Simulation summary

formula, space group, case, lab value, method, remark, top zone-centre optical mode [cm-1]
Cs2Al2N2S, C2/m, -, -, r2SCAN meta-GGA, without LO-TO splitting, 694
monoclinic AsInS, "P21/m, #11", -, -, DFT (PBEsol), without LO-TO splitting, 280
tetragonal Cu2GeSnTe4, "I-42m, #121", -, -, r2SCAN meta-GGA, without LO-TO splitting, 176
tetragonal Ag2CuSi, "P4/mmm, #123", -, -, DFT (PBEsol), without LO-TO splitting, 194
monoclinic As2Hg3In3PSe3, "Cm, #8", -, -, r2SCAN meta-GGA, without LO-TO splitting, 314
tetragonal Ga2RuZn, "P4/mmm, #123", -, -, DFT (PBEsol), without LO-TO splitting, 218
trigonal CdLiNaO2, "P3m1, #156", "+3% biaxial strain parallel to (11-20), zero out-of-plane strain", -, r2SCAN meta-GGA, without LO-TO splitting, 491
rhombohedral CsNa3Rb2Sb2, "R-3m, #166", -, -, PBEsol+D3(BJ), without LO-TO splitting, 274
rhombohedral stannic sulfide (SnS2), "R-3m, #166", +1.5% uniaxial strain parallel to [1-100], "unstrained SnS2 (P-3m1): highest zone-centre phonon = 339 cm⁻¹ (single crystal, room-temperature far-infrared reflectivity)", rVV10, without LO-TO splitting, 326
1T-ZrTe2, P-3m1, -, -, DFT-LDA, without LO-TO splitting, 223
orthorhombic Be4SeTe3, "Amm2, #38", +2% equibiaxial strain in (010), -, GFN1-xTB (tight binding), without LO-TO splitting, 681
BaIn2PbO6, R-3, -, -, r2SCAN meta-GGA, without LO-TO splitting, 511
orthorhombic BBiIn4P4, "Imm2, #44", -, -, PET-OMat-S (machine-learned potential), without LO-TO splitting, 491
moissanite-6H (carborundum), -, +0.5% equibiaxial strain in (10-10), "unstrained SiC (3C (zinc blende), F-43m): highest zone-centre phonon = 797.5 cm⁻¹ (292 K, FTIR reflectance)", r2SCAN meta-GGA, without LO-TO splitting, 944
HfZrCTe, P63mc, -, -, DFT (PBEsol), without LO-TO splitting, 543
cubic trinickel aluminide (Ni3Al), "Fm-3m, #225", -, -, HSE06 hybrid DFT, without LO-TO splitting, 322